DFT results

Within PBEsol, SrCa₃Te₂S₂ (Cmmm) (biaxially strained by -0.75% in the (001) plane) is found to have a computed band gap of 1.60 eV.
When ZnAg (phase not stated) is measured, the resistivity is 6.2 μΩ cm (298 K). ZnAg (P-3m1) was studied in r2SCAN, where its resistivity at 300 K equals 5.9 μΩ cm.
Cs₂PtF₄Cl₂ (I4/mmm) was studied in PBEsol, where its elastic constant C13 equals 5.56 GPa, its elastic constant C33 equals 14.33 GPa, its elastic constant C44 equals 4.29 GPa, its Poisson's ratio (Hill average) equals 0.274, its longitudinal speed of sound in a polycrystal equals 2.104 km/s and its transverse speed of sound in a polycrystal equals 1.174 km/s.
Within r2SCAN, In₂NAs (P-4m2) (biaxially strained by -0.8% in the (001) plane) is found to have a density of states within about 0.2 eV of the Fermi level of 0.169 states/eV per atom, a mean Fermi velocity of 2.909 10⁵ m/s, an energy relative to the unstrained cell of 0.944 meV/atom and a mean in-plane stress, positive in tension of -0.790 GPa.
rutile VO2 (P42/mnm) (+2% uniaxial strain along [110]) was studied in r2SCAN, where its net moment equals 0.33 μB per atom.
Within r2SCAN, MgBe₂ZnS₄ (P-42m) (biaxially strained by +1% in the (001) plane) is found to have a lowest optical phonon at the zone centre (negative if imaginary) of 119.3 cm⁻¹.
Within HSE06, CsCaSb (P4/nmm) is found to have a volume of 43.8 Å³ per atom.
In₅Ga₂N₇ (I-4m2) was studied in r2SCAN (remark: doubtful: the gap is so narrow that the bands may be inverted), where its hole mass (harmonic mean over directions) equals 0.087 m_e.
Zr₃Ti₃C₄ (C2) (keeping the Zr₃Mo₃C₄ lattice) was studied in r2SCAN, where its resistivity at 300 K equals 83.6 μΩ cm.
Within PET-MAD-S 1.6 (machine-learned potential), Mg₂Sn₂P₃As (C2) (biaxially strained by +2.25% in the (001) plane) is found to have an energy relative to the unstrained cell of 6.768 meV/atom and a mean in-plane stress, positive in tension of 1.869 GPa.
Within HISS+SOC, Zr₂PtPdAl₂ (P-6m2) is found to have a computed band gap of 0.00 eV.
In experiments on unstrained Si (4-layer polytype, P63/mmc), the highest zone-centre phonon is 516 cm⁻¹ (powder, Raman at room temperature). hexagonal diamond elemental silicon (ε_[0001] = +0.5%, uniaxial) was studied in WC (remark: without LO-TO splitting), where its top optical phonon equals 509 cm⁻¹.
LuScCu₄O₈ (I-4) was studied in HSE06, where its volume equals 10.2 Å³ per atom.
Within r2SCAN, SnSi₄Ge₂C (Cm) (biaxially strained by -1.5% in the (001) plane) is found to have a volume of 18.9 Å³ per atom.
Within r2SCAN, ScTiCo2 (Cmmm) (remark: doubtful) is found to have a volume of 14.4 Å³ per atom.
Measurements on TiAl (P4/mmm) find a band gap of 0 eV (metallic, no gap). B2 TiAl (Pm-3m) was studied in HSE06, where its computed band gap equals 0.00 eV.
TiMo (Cmm2) was studied in PBEsol, where its volume equals 15.7 Å³ per atom.
Within HSE06, BaMg₂O₃ (P-3m1) is found to have a computed smallest direct gap of 2.929 eV.
Within HSE06, BaZnO₂ (barium zinc oxide) (P3₁21) (ε_[0001] = -1.2%, uniaxial) is found to have a computed smallest direct gap of 4.009 eV.
Y₃Ru₂Cu (P4/mmm) was studied in PET-OMat-S (machine-learned potential), where its lowest optical phonon at the zone centre (negative if imaginary) equals 65.18 cm⁻¹.
Within BEEF-vdW, MgGa₂SeSTe₂ (P1) is found to have a transverse speed of sound in a polycrystal of 2.026 km/s and an elastic Debye temperature of 217.4 K.
Within r2SCAN+D3(BJ), NiAs-type MgSe (P63/mmc) (+1.5% biaxial strain in the (0001) plane) is found to have a volume of 20.5 Å³ per atom.
CdZn₄Se₂Te₃ (R3m) (ε_[1-100] = -1%, uniaxial) was studied in PBEsol, where its lowest optical phonon at the zone centre (negative if imaginary) equals 24.63 cm⁻¹.
Ca₂Co₂BSi (Immm) (biaxially strained by -1% in the (100) plane) was studied in HSE06, where its density of states within about 0.2 eV of the Fermi level equals 0.321 states/eV per atom, its energy relative to the unstrained cell equals 1.857 meV/atom and its mean in-plane stress, positive in tension equals -1.700 GPa.